DFT results

At the r2SCAN meta-GGA level, HfTiSn2S8 (C2/m, No. 12) shows a ΔEf of -1.0 eV per atom.

At the DFT (PBE) level, kotulskite (PdTe) (P63/mmc) shows a density of states within about 0.2 eV of the Fermi energy of 0.496 states/eV per atom.

In the lab, the (110) surface of NiAl (Pm-3m) shows a work function of 4.8 eV (single crystal, (110) face). At the RPBE level, the (110) surface of B2 NiAl (Pm-3m) (8.1 Å film) shows an electron work function of 4.6 eV.

At the PBE+D3(BJ) level, Mg2BrCl3 (Cm, No. 8) (remark: doubtful) shows a hole eff. mass (directional harmonic avg.) of 1.110 m0.

According to PET-OMat-S (machine-learned potential), Ni3Sn2Sb2 (C2/m, No. 12) has a Voigt–Reuss–Hill shear modulus of 39.06 GPa and a Young's modulus (Voigt–Reuss–Hill average) of 103.0 GPa.

At the DFT (PBEsol) level, a thin film exposing the (10-10) face of PdAuSn2 (about 15 Å thick, with In for the outermost Sn) shows an electron work function of 4.0 eV.

According to r2SCAN meta-GGA, Al substituting for Zn (site 3 of 4) in MgZnO2 (P3m1) (1 in 12) has a lattice parameter along the a axis of 3.259 Å, a c lattice constant of 20.55 Å, an average bond length at the dopant site (4 nearest neighbors) of 1.793 Å and a relative change in mean atomic volume of 0.055 %.

According to WC, the (0001) surface plane of InGaO3 (R-3, No. 148) (9.5 Å film) has an electron affinity χ of 4.6 eV.

In the lab, the (110) surface of Nb (Im-3m) shows a work function of 4.63 eV ((110) face). At the DFT (PBE) level, the (110) surface of Nb (Im-3m) (7.0 Å film) shows an electron work function of 4.6 eV.

According to LAK, PbHg2SeTe2 (Cm) (remark: doubtful) has a hole eff. mass (directional harmonic avg.) of 0.535 m0.

At the DFT (PBEsol) level, the (11-20) surface plane of InBAs2 (R3m, No. 160) (5.7 Å film) shows an electron affinity χ of 3.9 eV.

At the DFT (PBEsol) level, a neutral Ti vacancy (VTi) in TiSnTaS6 (P3m1, No. 156) (36-atom cell) shows a density of states within about 0.4 eV of the Fermi energy of 0.387 states/eV per atom.

At the r2SCAN meta-GGA level, a neutral Al interstitial in Ga5AlN4As2 (P3m1) (36-atom cell, from the pure elements) shows a defect formation enthalpy ΔHf of 1.0 eV.

At the DFT (PBE) level, Al3GaP4 (P-43m, No. 215) shows a ΔEf of -0.6 eV per atom.

According to DFT (PBEsol), ScIn2Cu3O6 (C2/m, No. 12) has an avg. distance from Sc to its 6 NNs of 2.126 Å and an avg. distance from In to its 6 NNs of 2.185 Å.

At the r2SCAN meta-GGA level, the (1 0 0) surface plane of PtPdSi (C2/m, No. 12) (13.1 Å film) shows an electron work function of 4.8 eV.